DFT results

| Compound | Symmetry | Case | Method | Remark | Result | experiment |
|---|---|---|---|---|---|---|
| L12 MnNi3 | Pm-3m | +2% uniaxial strain along [001], other dimensions held | HISS | doubtful: the run may have ended in a false, metastable or unconverged electronic or spin state | wavenumber of the lowest-lying optical phonon at the Brillouin zone centre (negative if imaginary) 204.1 cm⁻¹ | - |
| trigonal Pt3Se4Te2 | P3m1 | +1.6% [11-20] uniaxial strain, lateral dimensions fixed | HSEsol | - | DOS near EF (about ±0.2 eV) 0.236 states/eV per atom | - |
| C11b Ti2Pd | - | -4.5% equibiaxial strain in (100) | r2SCAN | - | mean atomic volume 15.3 A^3/atom | unstrained Ti2Pd (I4/mmm): volume 16.00 Å³/atom (diffraction) |
| rhombohedral BaPd2Sn | R-3m | - | r2SCAN+D3(BJ)-ATM | - | mean atomic volume 25.6 A^3/atom | - |
| Sn2CGe | R3m | - | LAK | - | DOS near EF (about ±0.2 eV) 0.075 states/eV per atom | - |
| cubic ordered Ba0.5Sr0.5Si2 | F-43m | - | HSE06 | - | wavenumber of the lowest-lying optical phonon at the Brillouin zone centre (negative if imaginary) 94.48 cm⁻¹ | - |
| InGa2P3 | I-4m2 | +2.4% biaxial strain in the (001) plane | MS1 | - | mean atomic volume 22.9 A^3/atom | - |
| WRu3Ge4 | R3 | - | LDA | - | ΔEf -0.14 eV atom⁻¹ | - |
| M-type yttrium tantalate | - | - | SCAN | - | calculated band gap 4.59 eV | optical gap 5.0 eV (single crystal, absorption edge from Tauc plots of polarized transmittance) |
| rhombohedral NaICl2 | R-3m | - | HSE06 | - | mass density 2.857 g cm⁻³; mean nearest-neighbor separation 2.727 Å; unit-cell edge length a 5.654 Å; unit cell dimension c 13.90 Å; Na-site bond length averaged over the 14 nearest neighbours 3.748 Å | - |
| ScGaAl2O6 | R3m | - | PBEsol | - | total (electronic + ionic) dielectric constant 16.9 | - |
| tetragonal Sc3RhIn2 | P4/mmm | - | MACE-MPA-0 (machine-learned potential) | - | c44 51.99 GPa; Poisson's ratio (Hill) 0.304; polycrystalline longitudinal elastic wave velocity vl 4.311 km s⁻¹; polycrystalline transverse sound velocity 2.290 km s⁻¹; Debye temperature from elastic constants 277.4 K | - |
| trigonal TiMo3S2Se6 | P3m1 | -1.5% equibiaxial strain in (0001) | rVV10 | - | wavenumber of the lowest-lying optical phonon at the Brillouin zone centre (negative if imaginary) 15.68 cm⁻¹ | - |
| orthorhombic W3Mo6MnCr2 | Imm2 | - | r2SCAN+rVV10 | - | DOS near EF (about ±0.4 eV) 0.635 states/eV per atom; enthalpy of mixing ΔH_mix from the F-43m end members WMo2Cr and WMo2Mn -6.211 meV per atom | - |
| VTa2NbC4 | Pmmm | - | HSE06 | - | calculated band gap 0.00 eV | - |
| tetragonal HfPdAgSi2 | I-4m2 | at the lattice parameters of HfPdCuSi2 | optB88-vdW | - | DOS near EF (about ±0.2 eV) 0.283 states/eV per atom | - |